First-principles data

CaSiP2O8 (C2/c), -3.6% uniaxial strain along [001], other dimensions held by HSE06 → computed smallest direct gap 8.118 eV
Mn3PtN (P-4m2) by r²SCAN → volume 12.5 Å³/atom; vs experiment: Mn3PtN (Pm-3m): volume 12.53 Å³/atom (diffraction)
LiNbO3-type magnesium metatitanate by HSE06 → lattice constant a 5.060 Å, lattice constant c 13.70 Å, density 3.942 g/cm³, mean distance to the nearest neighbour 1.882 Å, shortest distance from Mg to its first shell of neighbours 2.046 Å, longest distance from Mg to its first shell of neighbours 2.139 Å; vs experiment: a = 5.077, c = 13.716 Å (LiNbO3-type, quenched from 21 GPa and 1600 °C, measured at ambient pressure, powder X-ray diffraction); MgTiO3 (R-3): density 3.91 g/cm³ (single crystal, synthetic crystals, specific gravity)
RbYO2 (No. 194), 10 GPa by PET-MAD-S 1.6 (machine-learned potential) → bulk modulus 121 GPa
BaNiF6 (barium hexafluoronickelate(IV)) (No. 166), biaxially strained by +4.5% in the (0001) plane by HSE06 → lattice constant a 7.699 Å, lattice constant c 6.870 Å, density 4.379 g/cm³, mean distance to the nearest neighbour 1.903 Å, shortest distance from Ba to its first shell of neighbours 2.779 Å, longest distance from Ba to its first shell of neighbours 3.014 Å
TiGaBr6 (No. 148) by PET-OMat-S (machine-learned potential) → energy of formation -1.05 eV/atom
HfZr2Pt4Bi4 (I-42m), +3.38% shear strain between [100] and [001] by revPBE0 → computed band gap 1.20 eV
Ir2Ag3 (No. 166) by SevenNet-l3i5 (machine-learned potential) → elastic constant C44 17.43 GPa, Poisson's ratio (Hill average) 0.384, longitudinal speed of sound in a polycrystal 3.774 km/s, transverse speed of sound in a polycrystal 1.638 km/s, elastic Debye temperature 216.5 K
In2BiTe (No. 166) by GGA-PBEsol → volume 29.5 Å³/atom
Sc2OS2 (No. 129), biaxially strained by +1.2% in the (001) plane by SevenNet-0 (machine-learned potential) → volume 17.8 Å³/atom
Au3Ag6Sn2Bi (No. 156) by r²SCAN+rVV10 → volume 19.4 Å³/atom
LaNd2SnO (No. 123), biaxially strained by -1% in the (001) plane by HISS (remark: doubtful: the cells may be in different spin or electronic states, so their differences needn't come from the stated change) → largest spin moment on one atom 3.001 μB